Calculated properties

We ran G0W0@r²SCAN on chalcopyrite MgSiP2 (start: r²SCAN) and found that its G0W0-corrected r2SCAN minimum direct band gap is 2.34 eV and its lowest direct bandgap relative to the fundamental bandgap (one-shot GW from r2SCAN) is 0.00 eV. As measured, it has a band gap of 2.03 eV (chalcopyrite, 298 K, pseudodirect, E perpendicular to c, photoconductivity).
When LiBC (P6_3/mmc) (start: r²SCAN) is calculated with G0W0@r²SCAN, the G0W0-corrected r2SCAN minimum direct band gap is 2.05 eV and the lowest direct bandgap relative to the fundamental bandgap (one-shot GW from r2SCAN) is 0.35 eV.
When ScInSe2 (R-3m) (start: r²SCAN) is calculated with G0W0@r²SCAN, the G0W0-corrected r2SCAN minimum direct band gap is 1.89 eV and the lowest direct bandgap relative to the fundamental bandgap (one-shot GW from r2SCAN) is 0.99 eV.
When HfTeO5 (C2/c) (start: r²SCAN) is calculated with G0W0@r²SCAN, the G0W0-corrected r2SCAN minimum direct band gap is 4.79 eV and the lowest direct bandgap relative to the fundamental bandgap (one-shot GW from r2SCAN) is 0.15 eV.
When ScAlCO (P6_3mc) (start: r²SCAN) is calculated with G0W0@r²SCAN, the G0W0-corrected r2SCAN minimum direct band gap is 3.76 eV and the lowest direct bandgap relative to the fundamental bandgap (one-shot GW from r2SCAN) is 1.19 eV.
We ran G0W0@r²SCAN on ε-In2S3 (start: r²SCAN) and found that its G0W0-corrected r2SCAN minimum direct band gap is 1.77 eV and its lowest direct bandgap relative to the fundamental bandgap (one-shot GW from r2SCAN) is 0.23 eV. Measurements on In2S3 (β, tetragonal, spinel type, I41/amd) find a smallest direct gap of 2.03 eV.
When MgZn2S3 (Cmc2_1) (start: r²SCAN) is calculated with G0W0@r²SCAN, the G0W0-corrected r2SCAN minimum direct band gap is 4.28 eV and the lowest direct bandgap relative to the fundamental bandgap (one-shot GW from r2SCAN) is 0.00 eV.
When calcite-type ScBO3 (R-3c) (start: r²SCAN) is calculated with G0W0@r²SCAN, the G0W0-corrected r2SCAN minimum direct band gap is 7.60 eV and the lowest direct bandgap relative to the fundamental bandgap (one-shot GW from r2SCAN) is 0.00 eV.
When In2TiO5 (Pnma) (start: r²SCAN) is calculated with G0W0@r²SCAN, the G0W0-corrected r2SCAN minimum direct band gap is 3.92 eV and the lowest direct bandgap relative to the fundamental bandgap (one-shot GW from r2SCAN) is 0.03 eV.
We ran G0W0@r²SCAN on Sr3Ge2P4 (P2_1/c) (start: r²SCAN) and found that its G0W0-corrected r2SCAN minimum direct band gap is 1.79 eV and its lowest direct bandgap relative to the fundamental bandgap (one-shot GW from r2SCAN) is 0.02 eV.
We ran G0W0@r²SCAN on In2HfS3 (P2_1/m) (start: r²SCAN) and found that its G0W0-corrected r2SCAN minimum direct band gap is 1.13 eV and its lowest direct bandgap relative to the fundamental bandgap (one-shot GW from r2SCAN) is 0.42 eV.
We ran G0W0@r²SCAN on Ga4SnSb2Te (I-42m) (start: r²SCAN) and found that its G0W0-corrected r2SCAN minimum direct band gap is 0.85 eV and its lowest direct bandgap relative to the fundamental bandgap (one-shot GW from r2SCAN) is 0.00 eV.
We ran G0W0@r²SCAN on Cd2SnSiP4 (I-4) (start: r²SCAN) and found that its G0W0-corrected r2SCAN minimum direct band gap is 1.98 eV and its lowest direct bandgap relative to the fundamental bandgap (one-shot GW from r2SCAN) is 0.00 eV.
We ran G0W0@r²SCAN on TlScS2 (P6_3/mmc) (start: r²SCAN) and found that its G0W0-corrected r2SCAN minimum direct band gap is 3.10 eV and its lowest direct bandgap relative to the fundamental bandgap (one-shot GW from r2SCAN) is 1.30 eV.
We ran G0W0@r²SCAN on Tl6WO12 (R-3) (start: r²SCAN) and found that its G0W0-corrected r2SCAN minimum direct band gap is 1.27 eV and its lowest direct bandgap relative to the fundamental bandgap (one-shot GW from r2SCAN) is 0.00 eV.
When half-Heusler TiPtSn (start: r²SCAN) is calculated with G0W0@r²SCAN, the G0W0-corrected r2SCAN minimum direct band gap is 1.73 eV and the lowest direct bandgap relative to the fundamental bandgap (one-shot GW from r2SCAN) is 0.75 eV.
We ran G0W0@r²SCAN on BaGe2P2 (P4_2mc) (start: r²SCAN) and found that its G0W0-corrected r2SCAN minimum direct band gap is 1.38 eV and its lowest direct bandgap relative to the fundamental bandgap (one-shot GW from r2SCAN) is 0.06 eV.
When Li2TiTeO6 (Pnn2) (start: r²SCAN) is calculated with G0W0@r²SCAN, the G0W0-corrected r2SCAN minimum direct band gap is 4.99 eV and the lowest direct bandgap relative to the fundamental bandgap (one-shot GW from r2SCAN) is 0.00 eV. When it is measured, the band gap is 3.67 eV.
We ran G0W0@r²SCAN on Bi2TeS2 (R3m) (start: r²SCAN) and found that its G0W0-corrected r2SCAN minimum direct band gap is 1.17 eV and its lowest direct bandgap relative to the fundamental bandgap (one-shot GW from r2SCAN) is 0.00 eV.
When KNa2Sb (Fm-3m) (start: r²SCAN) is calculated with G0W0@r²SCAN, the G0W0-corrected r2SCAN minimum direct band gap is 2.03 eV and the lowest direct bandgap relative to the fundamental bandgap (one-shot GW from r2SCAN) is 0.00 eV. When it is measured, the band gap is 1.0 eV (cubic, p-type photocathode).
When TiSn2O4 (P4_2/mbc) (start: r²SCAN) is calculated with G0W0@r²SCAN, the G0W0-corrected r2SCAN minimum direct band gap is 2.50 eV and the lowest direct bandgap relative to the fundamental bandgap (one-shot GW from r2SCAN) is 0.04 eV. In experiments on it, the optical gap is 1.5 eV (roughly, the onset of the photovoltage, at an unstated temperature, by surface photovoltage spectroscopy, on a powder).
We ran G0W0@r²SCAN on Mg3Te2Se (Cc) (start: r²SCAN) and found that its G0W0-corrected r2SCAN minimum direct band gap is 4.05 eV and its lowest direct bandgap relative to the fundamental bandgap (one-shot GW from r2SCAN) is 0.00 eV.
We ran G0W0@r²SCAN on Al2Se3 (Cc) (start: r²SCAN) and found that its G0W0-corrected r2SCAN minimum direct band gap is 3.58 eV and its lowest direct bandgap relative to the fundamental bandgap (one-shot GW from r2SCAN) is 0.02 eV. In experiments on it, the band gap is 3.1 eV (α, monoclinic).
When Sr5NbN5 (Pbcm) (start: r²SCAN) is calculated with G0W0@r²SCAN, the G0W0-corrected r2SCAN minimum direct band gap is 2.19 eV and the lowest direct bandgap relative to the fundamental bandgap (one-shot GW from r2SCAN) is 0.00 eV.
When Ca3Ga2P4 (C2/c) (start: r²SCAN) is calculated with G0W0@r²SCAN, the G0W0-corrected r2SCAN minimum direct band gap is 2.11 eV and the lowest direct bandgap relative to the fundamental bandgap (one-shot GW from r2SCAN) is 0.10 eV.
We ran G0W0@r²SCAN on orthorhombic InVO4 (start: r²SCAN) and found that its G0W0-corrected r2SCAN minimum direct band gap is 5.37 eV and its lowest direct bandgap relative to the fundamental bandgap (one-shot GW from r2SCAN) is 0.00 eV.
When Ba2PrInTe5 (Cmc2_1) (start: r²SCAN) is calculated with G0W0@r²SCAN (remark: 4f levels left out), the G0W0-corrected r2SCAN minimum direct band gap is 1.68 eV and the lowest direct bandgap relative to the fundamental bandgap (one-shot GW from r2SCAN) is 0.00 eV.
When NaMgAs (P4/nmm) (start: r²SCAN) is calculated with G0W0@r²SCAN, the G0W0-corrected r2SCAN minimum direct band gap is 2.30 eV and the lowest direct bandgap relative to the fundamental bandgap (one-shot GW from r2SCAN) is 0.00 eV.
We ran G0W0@r²SCAN on CdI2-type SiS2 (start: r²SCAN) and found that its G0W0-corrected r2SCAN minimum direct band gap is 3.32 eV and its lowest direct bandgap relative to the fundamental bandgap (one-shot GW from r2SCAN) is 0.64 eV.
We ran G0W0@r²SCAN on spinel Lu2CdSe4 (start: r²SCAN) and found that its G0W0-corrected r2SCAN minimum direct band gap is 2.04 eV and its lowest direct bandgap relative to the fundamental bandgap (one-shot GW from r2SCAN) is 0.00 eV.
We ran G0W0@r²SCAN on AcAlO3 (Pm-3m) (start: r²SCAN) and found that its G0W0-corrected r2SCAN minimum direct band gap is 6.24 eV and its lowest direct bandgap relative to the fundamental bandgap (one-shot GW from r2SCAN) is 0.00 eV.
We ran G0W0@r²SCAN on Ba2InSbO6 (Fm-3m) (start: r²SCAN) and found that its G0W0-corrected r2SCAN minimum direct band gap is 3.23 eV and its lowest direct bandgap relative to the fundamental bandgap (one-shot GW from r2SCAN) is 0.00 eV.